Calculated properties

| compound | space group | system | method | result | experiment |
|---|---|---|---|---|---|
| In3Ga3As4Sb2 | Pm | Te_As defect (site 4 of 4), 1 out of 8 | r2SCAN | lattice constant a 7.494 Å; lattice constant b 4.331 Å; lattice constant c 10.57 Å; mean distance from the doped site to its 4 nearest neighbours 2.808 Å; change in volume per atom 3.336 % | - |
| ordered Mg0.5Cd0.5GeP2 | I-4 | S_P defect, 1 out of 16 | r2SCAN | lattice constant a 5.748 Å; lattice constant c 10.83 Å; mean distance from the doped site to its 4 nearest neighbours 2.519 Å; change in volume per atom 0.510 % | - |
| Ti4C3O | Cmmm | Ge_C defect (site 2 of 2), 1 out of 12 | r2SCAN | lattice constant a 6.211 Å; lattice constant b 8.749 Å; lattice constant c 3.078 Å; mean distance from the doped site to its 6 nearest neighbours 2.358 Å; change in volume per atom 4.316 % | - |
| WOs2Sn | P4/mmm | - | PBEsol | lattice constant a 2.926 Å; lattice constant c 7.362 Å; density 18.00 g/cm³; mean distance to the nearest neighbour 2.735 Å; mean distance from Sn to its 8 nearest neighbours 2.840 Å | - |
| Ba2MgTeO6 | Fm-3m | V substituting for Te, 1 in 4 | r2SCAN | lattice constant a 8.110 Å; mean distance from the doped site to its 6 nearest neighbours 1.899 Å; change in volume per atom -1.024 % | - |
| delafossite silver aluminate | R-3m | Te_Ag defect, 14.3% Te-doped | r2SCAN | lattice constant a 2.883 Å; lattice constant c 18.65 Å; mean distance from the doped site to its 2 nearest neighbours 2.163 Å; change in volume per atom 1.757 % | - |
| Mg3Ag2Ga9 | C2/m | - | r2SCAN | lattice constant a 12.82 Å; lattice constant b 9.667 Å; lattice constant c 4.317 Å; density 6.025 g/cm³; mean distance to the nearest neighbour 2.680 Å; β of the conventional cell 109.3 ° | - |
| ordered W0.5Mo0.5Al5 | P312 | - | r2SCAN | lattice constant a 4.867 Å; lattice constant c 8.823 Å | - |
| L12 CoPt3 | - | Ni_Pt defect, 1 out of 24 | r2SCAN | lattice constant a 3.858 Å; mean distance from the doped site to its 12 nearest neighbours 2.690 Å; change in volume per atom -0.884 % | - |
| Sr2MnS2F2 | P-4m2 | Fe_Mn defect, 1 out of 4 | r2SCAN | lattice constant a 3.930 Å; lattice constant c 8.784 Å; mean distance from the doped site to its 4 nearest neighbours 2.375 Å; change in volume per atom -0.846 % | - |
| molybdenum diphosphide | Cmc2_1 | - | r2SCAN | lattice constant a 3.163 Å; lattice constant b 11.20 Å; lattice constant c 5.001 Å | a = 3.145, b = 11.184, c = 4.984 Å (X-ray powder diffraction, on the paper's own axes) |
| TaFe4Al3 | P4/mmm | - | r2SCAN | lattice constant a 3.018 Å; lattice constant c 11.12 Å; density 7.954 g/cm³; mean distance to the nearest neighbour 2.534 Å; shortest distance between two atoms 2.494 Å | - |